Calculated properties

Compound	Space group	Case	Functional	Remark	Maximum zone-center phonon frequency (no LO-TO splitting) [cm-1]	measured
rock-salt TiN	-	+1% axial strain in the [001] direction	MEAM (force field)	without LO-TO splitting	553	-
Cu2ClBr	P3m1, #156	-	optB88-vdW	without LO-TO splitting	229	-
Pb2SSe	R-3m, #166	-	PET-MAD-S 1.6 (machine-learned potential)	without LO-TO splitting	188	-
Zn2SSe	R3m, #160	-	Stillinger-Weber (force field)	without LO-TO splitting	446	-
anatase (TiO2)	-	-1% equibiaxial strain in (100)	PBEsol	without LO-TO splitting	639	unstrained TiO2 (anatase, I41/amd): highest zone-centre phonon 639 cm⁻¹ (powder, Raman)
ZrPbSi2Ge4	Pm, #6	-	SevenNet-l3i5 (machine-learned potential)	doubtful: it relaxed to a cell whose proportions differ from the given one's by over 8%; without LO-TO splitting	341	-
Na4IrO4	I4/m, #87	-	PET-OMAD-S (machine-learned potential)	without LO-TO splitting	701	-
InGa3Se2S2	P3m1, #156	uniaxial strain ∥ [1-100]: +3%, transverse dimensions constant	PBE+D3(BJ)	without LO-TO splitting	310	-
1T-HfSe2	P-3m1	+1.5% shear strain between [11-20] and [0001]	PET-MAD-S 1.6+D3(BJ) (machine-learned potential)	without LO-TO splitting	226	-
MoS2	-	2D sheet, uniaxially strained in-plane by +1.6%, normal to a shortest lattice vector, remaining dimensions unchanged	LDA	without LO-TO splitting	475	-
CuAu-I ordered InGaAs2	P-4m2, #115	-	PET-OMat-S (machine-learned potential)	without LO-TO splitting	229	-
AlBNAs	P-6m2	-	PBE+D3(BJ)	without LO-TO splitting	952	-
AlB2N3	P63/mmc	at 1.5 GPa	PBE+D3(BJ)	without LO-TO splitting	1428	-
PtAg6CuAl8	Pmmm, #47	-	EAM (force field)	doubtful: it relaxed to a cell whose proportions differ from the given one's by over 8%; without LO-TO splitting	301	-
Mo2NbCN2	P3m1	-	PET-OMAD-S (machine-learned potential)	without LO-TO splitting	680	-
CsCl-type RuSi	-	under 3 GPa pressure	r2SCAN	without LO-TO splitting	247	-
B2 CoAl	Pm-3m, #221	-	revPBE	without LO-TO splitting	332	-
ThAu2	P6/mmm, #191	under 6 GPa pressure	SevenNet-0 (machine-learned potential)	without LO-TO splitting	131	-
wurtzite BN	-	+3% axial strain in the [0001] direction	r2SCAN	without LO-TO splitting	1123	unstrained BN (hexagonal, AA' stacking, P63/mmc): highest zone-centre phonon 1366 cm⁻¹ (Raman spectroscopy)
fluorite-type SrF2	-	-	SevenNet-0 (machine-learned potential)	without LO-TO splitting	273	highest zone-centre phonon 383 cm⁻¹ (fluorite, 300 K)
vacancy-ordered double perovskite Rb2HfCl6	Fm-3m, #225	-	r2SCAN	without LO-TO splitting	334	-
W2MoO9	P-3m1, #164	-	SevenNet-l3i5 (machine-learned potential)	without LO-TO splitting	994	-
CaS2	I4/mmm, #139	-	PBE+D4	without LO-TO splitting	451	-
MgCdS2	P3m1, #156	-	PET-OMat-S (machine-learned potential)	without LO-TO splitting	316	-